We ran HSE06@PBE on Li₃PS₄ (I4̄2m) (+0.75% biaxial strain in the (110) plane) and found that its theoretical minimum direct band gap is 3.885 eV.
We ran PBE0@PBE on MoSSe (P6̄m2) and found that its theoretical minimum direct band gap is 2.063 eV.
When RuNiAl₃ intermetallic (I4mm) is calculated with PET-OMat-S (machine-learned potential), the bulk modulus B_0 is 158 GPa.
We ran PBEsol on RhAl₃ intermetallic (R3̄m) and found that its enthalpy of formation is -0.41 eV atom⁻¹.
We ran EAM (force field) on hcp Ag (P63/mmc) and found that its lowest ω_opt(Γ) (< 0 if imaginary) is 64.06 cm-1.
We ran r²SCAN on the strontium cerium oxide SrCeO₃ (P3m1) (-2% biaxial strain in the (0001) plane) and found that its volume is 15.1 Å³ per atom.
We ran PET-OMat-S+D3(BJ) (machine-learned potential) on In₃GaSe₂S₂ (P3m1) (-3% biaxial strain in the (0001) plane, other dimensions held) and found that its energy relative to the unstrained structure is 15.28 meV atom⁻¹ and its mean in-plane normal stress in the tension-positive convention is -3.285 GPa.
When Sn5MgO6 (P4mm) is calculated with LDA, the directional harmonic mean hole mass ⟨1/m_h*⟩⁻¹ is 1.308 m₀.
When PtCu₂Al₆ intermetallic (I4/mmm) (at 3 GPa) is calculated with LDA, the volume is 15.5 Å³ per atom.
When Ge₇C (P3m1) is calculated with GFN1-xTB (tight binding), the volume is 21.5 Å³ per atom.
When the scandium indium gallium nitride ScIn₃Ga₂N₆ (Cm) is calculated with BLYP, the effective mass of electrons is 0.14 m₀.
We ran SevenNet-l3i5+D3(BJ) (machine-learned potential) on Mg₂SnGeO₆ (R3) and found that its volume is 10.5 Å³ per atom.
We ran PBE on ordered InP₀.₅As₀.₅ (R3m) (remark: without LO-TO splitting) and found that its top zone-centre optical mode is 289 cm-1.
When RuCo₆Ni intermetallic (Pm) (-2.25% uniaxial strain along [001], other dimensions held) is calculated with MACE-MPA-0 (machine-learned potential), the energy relative to the unstrained structure is 7.495 meV atom⁻¹ and the σ (uniaxial, tension positive) is -9.700 GPa.
When HfNbTi2Si4 (Pmmm) (+1.5% biaxial strain in the (100) plane) is calculated with PBE, the theoretical band gap is 0.00 eV.
We ran PET-OMat-S (machine-learned potential) on 4H-SiC (+0.75% biaxial strain in the (0001) plane) (remark: without LO-TO splitting) and found that its top zone-centre optical mode is 892 cm-1. When unstrained SiC (3-layer polytype, F-43m) is measured, the highest zone-centre phonon is 795 cm⁻¹ (Raman).
When InB₅As₂Sb₄ (P3m1) is calculated with PET-MAD-S 1.6 (machine-learned potential), the polycrystalline shear modulus in the Voigt-Reuss-Hill approximation is 60.60 GPa, the VRH-averaged elastic modulus E is 149.5 GPa, the second-order elastic constant C11 is 180.7 GPa, the second-order elastic constant C12 is 44.18 GPa, the second-order elastic constant C13 is 43.81 GPa and the second-order elastic constant C33 is 218.9 GPa.
We ran optB86b-vdW on ordered Hf₀.₅Ti₀.₅Ge (Cmmm) and found that its enthalpy of formation is -0.50 eV atom⁻¹.
When the lanthanum boride LaB₆ (Pm3̄m) is calculated with PET-MAD-S 1.6 (machine-learned potential), the volume is 10.4 Å³ per atom. Experiment gives LaB6 (Pm-3m) a volume of 10.26 Å³/atom (diffraction).
When LiOsO3 (R-3c) is calculated with r2SCAN+SOC, the volume is 9.8 Å³ per atom.
When ordered Hf₀.₅Zr₀.₅O₂ (Cmmm) is calculated with r²SCAN, the mass per unit volume is 7.306 g/cm3, the mean nearest-neighbour distance is 2.085 Å, the a is 6.842 Å, the lattice constant b is 6.858 Å, the lattice constant c is 3.233 Å and the d_min(Zr–any atom) is 2.102 Å.
When BaAl₄ intermetallic (I4/mmm) is calculated with RPBE (remark: without LO-TO splitting), the top zone-centre optical mode is 322 cm-1.
When Sn₂SiGeO₈ (Pm) is calculated with HSE06@PBE, the theoretical minimum direct band gap is 2.961 eV.
We ran SevenNet-l3i5 (machine-learned potential) on the calcium zinc oxide Ca₅Zn₂O₇ (C2/m) and found that its lowest ω_opt(Γ) (< 0 if imaginary) is -143.0 cm-1.
We ran PET-MAD-S 1.6 (machine-learned potential) on the scandium bismuth oxide ScBiO₃ (Cc) (-2.4% biaxial strain in the (100) plane) (remark: doubtful) and found that its energy relative to the unstrained structure is 9.576 meV atom⁻¹ and its mean in-plane normal stress in the tension-positive convention is -4.829 GPa.
We ran PBEsol on rutile SnO₂ and found that its bulk modulus B_0 is 190 GPa. In experiments on SnO2 (P42/mnm), the bulk modulus is 218 GPa (rutile, K' assumed 7).
When the niobium oxide NbO₂ (I4₁/amd) (-0.5% biaxial strain in the (001) plane) is calculated with r²SCAN, the average DOS within approximately ±0.2 eV of the Fermi level is 0.232 states/eV per atom, the energy relative to the unstrained structure is 1.334 meV atom⁻¹ and the mean in-plane normal stress in the tension-positive convention is -3.751 GPa.
We ran PBEsol on KScTi2O6 (Pmm2) (at 15 GPa) and found that its theoretical band gap is 3.04 eV.
We ran PBE on TaCuS2 (P63mc) and found that its volume is 16.5 Å³ per atom.
When the nickel silicide NiSi (Pmmn) (-2.25% uniaxial strain along [100]) is calculated with LDA (remark: without LO-TO splitting), the top zone-centre optical mode is 426 cm-1. Experiment gives NiSi (Pnma) a highest zone-centre phonon of 398 cm⁻¹ (film, Raman scattering at room temperature).
We ran LDA on marcasite-type RuP2 (Pnnm) (+1% uniaxial strain along [100]) (remark: without LO-TO splitting) and found that its top zone-centre optical mode is 511 cm-1.
We ran GFN1-xTB (tight binding) on Ga₅BP₆ (Cm) (remark: without LO-TO splitting) and found that its top zone-centre optical mode is 484 cm-1.